Crystal, Symmetry, Functional, Volume [Å³/atom], observed
LaRh, "Cmcm, orthorhombic", r2SCAN0, 24, -
B20 FeGe, "P213, cubic", vdW-DF3-opt2, 12, volume 12.89 Å³/atom (diffraction)
vulcanite CuTe, Pmmn, HSE06+D3, 20, volume 21.37 Å³/atom (diffraction)
Fe2GeO4, "Fd-3m, cubic", MS2, 9, volume 10.63 Å³/atom (diffraction)
1T-TiTe2, P-3m1, AM05, 26, volume 26.76 Å³/atom (diffraction)
marcasite-type RuSb2, Pnnm, HSE, 21, volume 21.05 Å³/atom (diffraction)
NbBr5, P-1, optB86b-vdW, 31, "volume 30.28 Å³/atom (215 K, diffraction)"
perovskite SmCrO3, -, BEEF-vdW, 12, SmCrO3 (Pm-3m): volume 11.50 Å³/atom (diffraction)
Re2C, "P63/mmc, hexagonal", HSE06+D3, 11, -
sinoite (Si2ON2), -, r²SCAN, 12, volume 11.70 Å³/atom (diffraction)
CaI2, "P-3m1, trigonal", SCAN, 42, -
CuSe3Br, "Pmna, orthorhombic", r2SCAN+D3, 25, volume 24.80 Å³/atom (diffraction)